We ran vdW-DF3-opt2 on tetragonal TlSe and found that its formation energy from the elements is -0.26 eV/atom. Experimentally, TlSe (I4/mcm) has a formation enthalpy of -61 kJ/mol, or -0.316 eV/atom (α, 298.15 K, electrochemical cell).
We ran SCAN on Al₂₀Ti₂La (Fd3̄m, #227) and found that its average volume per atom is 17.1 Å³ per atom. In the lab, Al20Ti2La (Fd-3m) shows a volume of 17.52 Å³/atom (298 K, diffraction).
When Th₂Se₅ (Pbcn, #60) is calculated with B3LYP, the average volume per atom is 25.8 Å³ per atom. Measurements on it find a volume of 24.07 Å³/atom (diffraction).
We ran optB88-vdW on FeKO₂ (Pbca, #61) and found that its computed smallest direct band-gap energy Eg,dir is 1.65 eV.
When rutile MnF₂ (P4₂/mnm, #136) is calculated with BLYP (remark: of the electrons alone, at long wavelengths), the RI is 1.69 and the linear birefringence is 0.0119. Experimentally, MnF2 (P42/mnm) has a refractive index of 1.4 (single crystal, at 6000 nm) and a size of the birefringence of 0.029 (at 632 nm).
We ran r²SCAN0 on chalcostibite CuSbS₂ and found that its computed band gap is 2.41 eV. In experiments on it, the band gap is 1.5 eV (approximate).
We ran revPBE on PbMg₂ (Fm3̄m, #225) and found that its lattice constant a is 6.981 Å. Experimentally, it has a = 6.836 Å (antifluorite, 298 K).
When tetragonal KN₃ is calculated with HSEsol, the computed smallest direct band-gap energy Eg,dir is 5.53 eV.
When TeCl₄ (C2/c, #15) is calculated with vdW-DF3-opt2, the lattice constant a is 16.673 Å, the length of lattice vector b is 10.400 Å, the unit-cell edge length c is 14.884 Å and the β angle is 116.77 deg.
When AsSeI (P2₁/c, #14) is calculated with r²SCANh, the computed band gap is 2.36 eV.
We ran r²SCAN+D4 on Pt₂Gd (Fd3̄m, #227) and found that its net spin moment is 2.38 Bohr magnetons per atom. Experiment gives it a saturation moment per atom of 2.26 μB.
We ran rVV10 on rock-salt CrN (remark: in the listed cell's axes, as a mean over any domains of the calculated Pmmn structure) and found that its elastic stiffness c11 is 521 GPa, its elastic stiffness c12 is 106 GPa, its elastic stiffness c13 is 106 GPa, its elastic stiffness c33 is 521 GPa, its elastic stiffness c44 is 120 GPa and its elastic stiffness c66 is 120 GPa. Experiment gives CrN (Fm-3m) a C11 of 540 GPa (film, X-ray diffraction strain analysis of a polycrystalline coating).
We ran r²SCAN0 on zero-dimensional perovskite PbCs₄Br₆ and found that its computed smallest direct band-gap energy Eg,dir is 5.70 eV. Measurements on it find an optical gap of 3.9 eV (Pb2+ A-band transition energy).
We ran vdW-DF-cx on Rh₂GdSi₂ (I4/mmm, #139) and found that its lattice constant a is 4.034 Å and its unit-cell edge length c is 9.985 Å. Experimentally, it has a = 4.042, c = 9.986 Å (ThCr2Si2-type tetragonal, powder X-ray diffraction).
When Lu₅Ge₃ (P6₃/mcm, #193) is calculated with HSE06+D3, the average volume per atom is 22.1 Å³ per atom.
When Mo₂N (I4₁/amd, #141) is calculated with PBE0, the formation energy from the elements is -0.23 eV/atom. In experiments on it, the formation enthalpy is -0.2405 eV/atom (powder, 298 K, combustion calorimetry).
When Ag₂KPS₄ (I4̄2m, #121) is calculated with optB86b-vdW, the formation energy from the elements is -0.51 eV/atom.
We ran RPBE on beta-brass (CuZn) (Pm-3m) and found that its lattice constant a is 3.001 Å. Experimentally, it has a = 2.94 Å (β-brass, CsCl type, 298 K).
When Tl2Ba2CaCu2O8 (I4/mmm) is calculated with optB88-vdW, the net spin moment is 0.00 Bohr magnetons per atom.
When AgTe (Pnma) is calculated with PBE0, the computed band gap is 1.41 eV. Experiment gives it a band gap of 0.73 eV (orthorhombic).
When CrLiGe₂O₆ pyroxene is calculated with HSEsol, the lattice constant a is 9.445 Å, the length of lattice vector b is 8.659 Å, the unit-cell edge length c is 5.306 Å and the β angle is 103.05 deg. As measured, it has a = 9.792, b = 8.715, c = 5.335 Å (monoclinic pyroxene, low-temperature, 2 K, neutron powder diffraction, on the paper's own axes).
We ran PBEsol on MgBr₂ (P3̄m1, #164) and found that its computed smallest direct band-gap energy Eg,dir is 4.42 eV. Experimentally, it has a band gap of 8.2 eV.
When Tl3TaS4 (I-43m) is calculated with optB86b-vdW, the average volume per atom is 28.2 Å³ per atom. When it is measured, the volume is 28.20 Å³/atom (diffraction).
When Pd2Al (Pnma) is calculated with optB86b-vdW, the average volume per atom is 14.4 Å³ per atom.
When L21 SnCuRh₂ is calculated with LAK, the lattice constant a is 6.270 Å. In the lab, it shows a = 6.146 Å (L21 Heusler, powder, 298 K).
We ran optB88-vdW on Pb₂V₂O₁₁Se₂ (P1̄, #2) and found that its lattice constant a is 6.862 Å, its length of lattice vector b is 7.210 Å, its unit-cell edge length c is 9.895 Å, its lattice angle α is 96.75 deg, its β angle is 92.94 deg and its angle between the a and b axes is 95.25 deg.
When ferroelectric NbLiO₃ is calculated with HSE06+D3, the elastic stiffness c33 is 260 GPa, the elastic stiffness c44 is 69.0 GPa and the elastic stiffness c66 is 78.9 GPa. Experiment gives it a C33 of 245 GPa (single crystal), a C44 of 60 GPa (single crystal, constant field) and a C66 of 75 GPa (single crystal).
When SnMn₃ (P6₃/mmc, #194) is calculated with LDA, the isotropic modulus of rigidity is 60.9 GPa, the Young's modulus (isotropic average) is 165 GPa, the Poisson coefficient ν in the isotropic approximation is 0.355, the elastic stiffness c11 is 306 GPa, the elastic stiffness c12 is 136 GPa and the elastic stiffness c13 is 116 GPa. Experiment gives it a C13 of 18.1 GPa (hexagonal kagome, antiferromagnetic, single crystal, 300 K, resonant ultrasound spectroscopy).
We ran r²SCAN+rVV10 on chrysoberyl (Al₂BeO₄) and found that its formation energy from the elements is -3.29 eV/atom. In experiments on it, the formation enthalpy is -549.8 kcal/mol (chrysoberyl).
When DyAs (Fm3̄m, #225) is calculated with BEEF-vdW, the average volume per atom is 24.8 Å³ per atom. Experiment gives it a volume of 24.14 Å³/atom (diffraction).
We ran HSEsol on zinc-blende AlAs and found that its K0 is 78 GPa. In experiments on AlAs (F-43m), the bulk modulus is 77 GPa (zincblende).
When CdEuGeS₄ (Ama2, #40) is calculated with r²SCAN, the site-resolved spin magnetic moment of Eu is 6.82 μB.